First-principles data

compound  space group  system  method  remark  result  observed
MgZn2O3  R3  at 5 GPa  CHGNet 0.3.0 (machine-learned potential)  -  volume 12 Å³/atom  -
C54-titanium disilicide  -  +2% [001] uniaxial strain  GGA-PBEsol  -  lattice constant a 4.746 Å; lattice constant b 8.184 Å; lattice constant c 8.678 Å; density 4.100 g/cm³; mean distance to the nearest neighbour 2.558 Å; shortest distance from Ti to its first shell of neighbours 2.573 Å  TiSi2 (Fddd): a = 4.8, b = 8.27, c = 8.55 Å (quoted from Rosenkranz and Frommeyer, on the paper's own axes); unstrained TiSi2 (Fddd): density 4.1 g/cm³
InTi2S4I  P4/mmm  -  GGA-PBE  without LO-TO splitting  top optical phonon 279 cm-1  -
In2AsSb  P3m1  pressurized to 4.5 GPa  r²SCAN  -  lattice constant a 4.352 Å; lattice constant c 7.191 Å; density 6.001 g/cm³; mean distance to the nearest neighbour 2.634 Å; shortest distance from As to its first shell of neighbours 2.591 Å; longest distance from As to its first shell of neighbours 2.632 Å  -
TiTaW2Mo4  R-3m  -  EAM (force field)  -  bulk modulus 247 GPa  -
pyrite palladium diselenide  -  -  GGA-PBEsol  -  lattice constant a 6.152 Å; density 7.540 g/cm³; mean distance to the nearest neighbour 2.495 Å; shortest distance from Pd to its first shell of neighbours 2.571 Å; longest distance from Pd to its first shell of neighbours 2.571 Å  PdSe2 (distorted pyrite-type orthorhombic, Pbca): density 6.77 g/cm³
CoHf2  Fm-3m  -  GGA-PBE  -  bulk modulus 125 GPa  -
Cr3PtAsP  Pmc21  -  GGA-PBE  -  computed gap between filled and empty bands at the mesh's k-points, which can be wider than the band gap (0 if under 0.1 eV) 0.00 eV  -
Si5Ge3  P-43m  -  r²SCANh  -  computed band gap 1.1 eV  -
IrCoNi2Si4  Pm  (001)-plane biaxial strain: +1.2%  GFN1-xTB (tight binding)  doubtful: it relaxed to a cell whose proportions differ from the given one's by over 8%  volume 14 Å³/atom  -
Ag2As2S3TeSe2  Cm  -  r²SCAN  -  computed band gap 0.0 eV  -
Cu3NiAl4  R3  -  GGA-PBE  -  energy of formation -0.3 eV/atom  -
Hg3SnS2Te2  P4/mmm  -  r²SCAN  -  energy of formation -0.1 eV/atom  -
CdZnS2  R3m  -  MACE-MPA-0 (machine-learned potential)  -  shear modulus (Hill average) 21.45 GPa; Young's modulus (Hill average) 57.19 GPa; elastic constant C11 89.95 GPa; elastic constant C12 40.23 GPa; elastic constant C13 36.17 GPa; elastic constant C33 110.6 GPa  -
PdSnSb2  R3m  -  PET-OMat-S (machine-learned potential)  -  shear modulus (Hill average) 7.23 GPa; Young's modulus (Hill average) 20.69 GPa; elastic constant C11 60.60 GPa; elastic constant C12 41.40 GPa; elastic constant C13 43.97 GPa; elastic constant C33 73.89 GPa  -
Na2NbOsO6  R-3  -  GGA-PBEsol  -  energy of formation -2.0 eV/atom  -
K5Cl3Br2  R-3m  applied [0001]–[11-20] shear of +2.4%  WC  -  mean electron mass 0.42 m_e  -
InGaSeTe  P-6m2  +3.6% [11-20] uniaxial strain  SevenNet-0+D3(BJ) (machine-learned potential)  -  lowest optical phonon at the zone centre (negative if imaginary) -25.16 cm⁻¹  -
SnZnO2  P4mm  -  PBE+D3(BJ)  -  volume 17 Å³/atom  -
Ba3CdTa2O9  P-3m1  +1.5% biaxial strain in the (0001) plane  GGA-PBE  -  mean electron mass 0.98 m_e  -
Pb2BiTaO6  P4/mmm  -  SevenNet-0 (machine-learned potential)  without LO-TO splitting  top optical phonon 762 cm-1  -
BaSrHf2O6  P4/mmm  pressurized to 4.5 GPa  GGA-PBEsol  -  computed smallest direct gap 3.685 eV  -
WMoS4  -  sheet, -0.75% biaxial strain in its plane  GGA-PBE  -  electron affinity 4.0 eV  -
Nb2WMo  P2/m  (100)-plane biaxial strain: -3.6%  r²SCAN  -  density of states within about 0.2 eV of the Fermi level 0.603 states/eV per atom; mean Fermi velocity 6.717 10⁵ m/s; energy relative to the unstrained cell 35.53 meV/atom; mean in-plane stress, positive in tension -10.17 GPa  -
Ba2LaNbO6  C2/m  -  GGA-PBEsol  -  static permittivity 49  static permittivity 45 (Hakki-Coleman resonator)
Ni2AsSb  P-6m2  -  GGA-PBEsol  -  volume 15 Å³/atom  -
Ti3IrSi4  Pm  -  GGA-PBE  -  density of states within about 0.2 eV of the Fermi level 0.555 states/eV per atom  -
MnNiSSe  Pmc21  -1% uniaxial strain along [100]  GGA-PBEsol  -  longest distance from Se to its first shell of neighbours 2.467 Å  -
N-phase sodium niobate  -  -  MACE-MPA-0 (machine-learned potential)  -  volume 13 Å³/atom  volume 11.93 Å³/atom (84 K, diffraction)
K2TaNbO6  P4/mmm  -  GGA-PBE  -  volume 13 Å³/atom  -
GaP  R-3m  -  PET-OMAD-S (machine-learned potential)  -  shear modulus (Hill average) 42.55 GPa; Young's modulus (Hill average) 106.8 GPa; energy relative to the zinc blende structure 121.2 meV/atom; Poisson's ratio (Hill average) 0.255; Vickers hardness (empirical estimate) 6.426 GPa; longitudinal speed of sound in a polycrystal 5.579 km/s  GaP (F-43m): shear modulus 56.5 GPa, Young's modulus 140 GPa, Poisson's ratio 0.305 (298 K), Knoop hardness 950 kgf/mm², or 9.32 GPa (25 g load, orientation-dependent), longitudinal speed of sound 6.32 km/s (298 K)
Mn2NF  R-3m  -  GGA-PBEsol  not the ground state  density 5.854 g/cm³; mean distance to the nearest neighbour 1.906 Å; lattice constant a 2.832 Å; lattice constant c 17.51 Å; mean distance from the Mn site to its 4 nearest neighbours 1.920 Å  -